Computed values

Crystal & Symmetry & System & Functional & Calculated VBM–CBM gap [eV] & measured \\
\hline
Cr$_{4}$SnS$_{8}$ (001) & F-43m, no. 216 & 10.0 Å thick layer & HSE06 & 0.78 & - \\
SbSe$_{2}$ & C2/m, no. 12 & - & HSE06+D3(BJ) & 1.19 & - \\
KScSe$_{2}$ & - & slab cut parallel to the (11-20) plane, thickness ≈ 14 Å, indices referred to the ordered cell, Cs substituted for the outermost K & r²SCAN & 1.78 & - \\
TaW$_{2}$ & C2/m, no. 12 & - & PBEsol & 0.00 & - \\
KN$_{3}$ (potassium azide) & R-3m, no. 166 & (11-20) face, 10.3 Å thick layer & r²SCAN & 4.36 & - \\
KTlSe$_{3}$ (110) & Cmc2$_{1}$, no. 36 & 12.0 Å thick layer & HSE06 & 1.61 & - \\
SrRhCoSi$_{2}$ (100) & I-4m2, no. 119 & 6.0 Å thick layer & HSE06 & 0.00 & - \\
Cs$_{3}$IrF$_{6}$ & C2/m, no. 12 & - & HSEsol+SOC & 3.92 & - \\
Ga$_{2}$AlN$_{2}$P & C2, no. 5 & - & mBEEF & 0.31 & - \\
MnNiZn$_{3}$Cd$_{3}$ & Amm2, no. 38 & - & PBEsol+DMFT & 0.00 & - \\
Mg$_{2}$Y$_{3}$Ag (110) & P4/mmm, no. 123 & 10.4 Å thick layer & HSE06 & 0.00 & - \\
PbB2O3F2 & P31m & sheet, 1 layer & rev-vdW-DF2 & 3.70 & - \\
RaO (radium oxide) & P6$_{3}$/mmc, no. 194 & (11-20) face, 15.5 Å thick layer & HSE06 & 1.86 & - \\
WN$_{2}$ (tungsten dinitride) & P6$_{4}$22, no. 181 & (10-11) face, 15.8 Å thick layer & HSE06 & 0.93 & - \\
Sc$_{2}$Zr$_{3}$Zn$_{2}$ (11-20) & R3m, no. 160 & 11.9 Å thick layer & r²SCAN & 0.00 & - \\
α-diplatinum silicide & - & - & HSE06 & 0.00 & - \\
ZnAl (110) & P4/mmm, no. 123 & 6.0 Å thick layer & HSE06 & 0.00 & - \\
AgBr (silver bromide) & - & slab cut parallel to the (110) plane, about 14 Å thick, with rubidium in place of the outermost silver & PBEsol & 0.84 & - \\
BaSnPbTe$_{3}$ & C2/m, no. 12 & - & BLYP & 1.09 & - \\
Ca$_{3}$NiAl$_{3}$Si$_{2}$ & P-62m, no. 189 & - & PBEsol & 0.00 & - \\
UAsS & P4/nmm & (001) surface, 7.9 Å film & TM & 0.00 & bulk UAsS (P4/nmm): band gap 0 eV (a metal, no gap) \\
IrSbP (010) & P2$_{1}$/c, no. 14 & 6.2 Å thick layer & sX-LDA & 0.67 & - \\
Ca$_{4}$Mg$_{4}$SiGe$_{3}$ & I4mm, no. 107 & - & HSE06 & 0.49 & - \\
W$_{3}$Mo$_{2}$S$_{10}$ & Cm, no. 8 & - & rVV10 & 0.89 & - \\